compound & space group & system & functional & result & measured \\
\hline
CuY & Pm-3m & - & DFT (PBEsol) & elastic stiffness constant C44 40.93 GPa; Poisson's ratio (Voigt–Reuss–Hill average) 0.294; polycrystalline longitudinal sound velocity 4.557 km s⁻¹; polycrystalline shear wave velocity 2.462 km s⁻¹; elastic-constant Debye temperature TD 301.6 K & C44 31.9 GPa, Poisson's ratio 0.3 (from measured elastic constants); CuY (Pnma): Debye temperature 260 K (calorimetric, calorimetry 2-80 K) \\
trigonal Ta2WCN2 & P3m1 & - & PET-MAD-S 1.6 (machine-learned potential) & elastic stiffness constant C44 203.5 GPa; Poisson's ratio (Voigt–Reuss–Hill average) 0.205; polycrystalline longitudinal sound velocity 6.074 km s⁻¹; polycrystalline shear wave velocity 3.699 km s⁻¹; elastic-constant Debye temperature TD 551.1 K & - \\
hexagonal HfTiN2 & P-6m2 & - & PET-OMAD-S (machine-learned potential) & elastic stiffness constant C44 120.5 GPa; Poisson's ratio (Voigt–Reuss–Hill average) 0.245; polycrystalline longitudinal sound velocity 6.577 km s⁻¹; polycrystalline shear wave velocity 3.821 km s⁻¹; elastic-constant Debye temperature TD 579.3 K & - \\
CsCl-type HfRu & - & - & DFT (PBE) & elastic stiffness constant C44 79.47 GPa; Poisson's ratio (Voigt–Reuss–Hill average) 0.288; polycrystalline longitudinal sound velocity 4.915 km s⁻¹; polycrystalline shear wave velocity 2.681 km s⁻¹; elastic-constant Debye temperature TD 345.7 K & - \\
rock-salt VC & - & - & DFT (PBEsol) & elastic stiffness constant C44 195.4 GPa; Poisson's ratio (Voigt–Reuss–Hill average) 0.221; polycrystalline longitudinal sound velocity 10.27 km s⁻¹; polycrystalline shear wave velocity 6.147 km s⁻¹; elastic-constant Debye temperature TD 983.2 K & Poisson's ratio 0.22 (298 K) \\
B2 CaPd & - & - & DFT (PBE) & elastic stiffness constant C44 26.64 GPa; unscreened plasma energy averaged over polarisation directions 4.698 eV; product of resistivity and electron mean free path, averaged over directions 16.72 10⁻¹⁶ Ω m²; Poisson's ratio (Voigt–Reuss–Hill average) 0.332; polycrystalline longitudinal sound velocity 3.909 km s⁻¹; polycrystalline shear wave velocity 1.961 km s⁻¹ & - \\
trigonal BaGaSnH & P3m1 & - & PET-OMAD-S (machine-learned potential) & elastic stiffness constant C44 30.53 GPa; Poisson's ratio (Voigt–Reuss–Hill average) 0.229; polycrystalline longitudinal sound velocity 3.565 km s⁻¹; polycrystalline shear wave velocity 2.113 km s⁻¹; elastic-constant Debye temperature TD 244.4 K & - \\
rhombohedral AlBNAs & R3m & - & PET-OMat-S (machine-learned potential) & elastic stiffness constant C44 67.62 GPa; Poisson's ratio (Voigt–Reuss–Hill average) 0.223; polycrystalline longitudinal sound velocity 8.085 km s⁻¹; polycrystalline shear wave velocity 4.829 km s⁻¹; elastic-constant Debye temperature TD 682.3 K & - \\
tetragonal TiPtCoAl & P4mm & - & DFT (PBEsol) & elastic stiffness constant C44 64.23 GPa; unscreened plasma energy averaged over polarisation directions 4.098 eV; in-plane Drude plasma frequency 4.696 eV; free-carrier plasma energy in the c direction 2.502 eV; product of resistivity and electron mean free path, averaged over directions 10.15 10⁻¹⁶ Ω m²; in-plane ρ0 × λ (⊥ c) 7.552 10⁻¹⁶ Ω m² & - \\
matlockite-type BaFCl & P4/nmm & at 6 GPa & PET-OMAD-S (machine-learned potential) & elastic stiffness constant C44 22.08 GPa; Poisson's ratio (Voigt–Reuss–Hill average) 0.354; polycrystalline longitudinal sound velocity 4.535 km s⁻¹; polycrystalline shear wave velocity 2.157 km s⁻¹; elastic-constant Debye temperature TD 264.2 K & BaFCl (P4/nmm) at ambient pressure: C44 20.4 GPa (sound velocities) \\
rock-salt SrTe & Fm-3m & at 1 GPa & DFT (PBEsol) & elastic stiffness constant C44 14.76 GPa; Poisson's ratio (Voigt–Reuss–Hill average) 0.258; polycrystalline longitudinal sound velocity 3.734 km s⁻¹; polycrystalline shear wave velocity 2.132 km s⁻¹; elastic-constant Debye temperature TD 215.6 K & - \\
cubic Li2IrGa & F-43m & - & DFT (PBEsol) & elastic stiffness constant C44 74.32 GPa; Poisson's ratio (Voigt–Reuss–Hill average) 0.318; polycrystalline longitudinal sound velocity 4.319 km s⁻¹; polycrystalline shear wave velocity 2.230 km s⁻¹; elastic-constant Debye temperature TD 316.4 K & - \\
NaN3 & R-3m & - & DFT (PBEsol) & elastic stiffness constant C44 -0.52 GPa; GH 5.88 GPa; Young's modulus E in the Hill approximation 16.49 GPa; Poisson's ratio (Voigt–Reuss–Hill average) 0.403 & - \\
rhombohedral InAlO3 & R3m & - & MACE-MPA-0 (machine-learned potential) & elastic stiffness constant C44 102.5 GPa; Poisson's ratio (Voigt–Reuss–Hill average) 0.297; polycrystalline longitudinal sound velocity 7.186 km s⁻¹; polycrystalline shear wave velocity 3.860 km s⁻¹; elastic-constant Debye temperature TD 573.1 K & - \\
rhombohedral W3Nb2 & R-3m & - & SevenNet-l3i5 (machine-learned potential) & elastic stiffness constant C44 59.78 GPa; Poisson's ratio (Voigt–Reuss–Hill average) 0.394; polycrystalline longitudinal sound velocity 4.708 km s⁻¹; polycrystalline shear wave velocity 1.973 km s⁻¹; elastic-constant Debye temperature TD 259.4 K & - \\
B2 ZrRu & - & - & DFT (PBE) & elastic stiffness constant C44 63.34 GPa; Poisson's ratio (Voigt–Reuss–Hill average) 0.313; polycrystalline longitudinal sound velocity 5.649 km s⁻¹; polycrystalline shear wave velocity 2.949 km s⁻¹; elastic-constant Debye temperature TD 378.7 K & - \\
trigonal InGaAlP3 & P3m1 & - & GFN1-xTB (tight binding) & elastic stiffness constant C44 29.64 GPa; Poisson's ratio (Voigt–Reuss–Hill average) 0.293; Vickers hardness (empirical model) 5.106 GPa; polycrystalline longitudinal sound velocity 5.644 km s⁻¹; polycrystalline shear wave velocity 3.052 km s⁻¹; elastic-constant Debye temperature TD 355.5 K & - \\
tetragonal TaIrCu2 & P4/mmm & - & PET-OMAD-S (machine-learned potential) & elastic stiffness constant C44 89.42 GPa; Poisson's ratio (Voigt–Reuss–Hill average) 0.360; polycrystalline longitudinal sound velocity 4.618 km s⁻¹; polycrystalline shear wave velocity 2.158 km s⁻¹; elastic-constant Debye temperature TD 302.4 K & - \\
rhombohedral Ca2AsBr & R-3m & - & PET-OMAD-S (machine-learned potential) & elastic stiffness constant C44 17.39 GPa; Poisson's ratio (Voigt–Reuss–Hill average) 0.235; polycrystalline longitudinal sound velocity 4.036 km s⁻¹; polycrystalline shear wave velocity 2.374 km s⁻¹; elastic-constant Debye temperature TD 260.0 K & - \\
Heusler ScAu2In & - & - & DFT (PBEsol) & elastic stiffness constant C44 59.61 GPa; Poisson's ratio (Voigt–Reuss–Hill average) 0.389 & - \\
trigonal RuIrAgCu & P3m1 & - & PET-MAD-S 1.6 (machine-learned potential) & elastic stiffness constant C44 52.46 GPa; Poisson's ratio (Voigt–Reuss–Hill average) 0.296; polycrystalline longitudinal sound velocity 4.705 km s⁻¹; polycrystalline shear wave velocity 2.533 km s⁻¹; elastic-constant Debye temperature TD 347.3 K & - \\
Heusler ZrNi2In & Fm-3m & - & DFT (PBEsol) & elastic stiffness constant C44 77.73 GPa; Poisson's ratio (Voigt–Reuss–Hill average) 0.329; polycrystalline longitudinal sound velocity 5.175 km s⁻¹; polycrystalline shear wave velocity 2.612 km s⁻¹; elastic-constant Debye temperature TD 352.6 K & - \\
HfMoTi2N4 & P4mm & - & SevenNet-0 (machine-learned potential) & elastic stiffness constant C44 46.07 GPa; Poisson's ratio (Voigt–Reuss–Hill average) 0.356; polycrystalline longitudinal sound velocity 6.617 km s⁻¹; polycrystalline shear wave velocity 3.130 km s⁻¹; elastic-constant Debye temperature TD 482.0 K & - \\
BaMg2Si2 & I4/mmm & - & PET-OMAD-S (machine-learned potential) & elastic stiffness constant C44 46.73 GPa; Poisson's ratio (Voigt–Reuss–Hill average) 0.169; polycrystalline longitudinal sound velocity 5.441 km s⁻¹; polycrystalline shear wave velocity 3.434 km s⁻¹; elastic-constant Debye temperature TD 394.2 K & - \\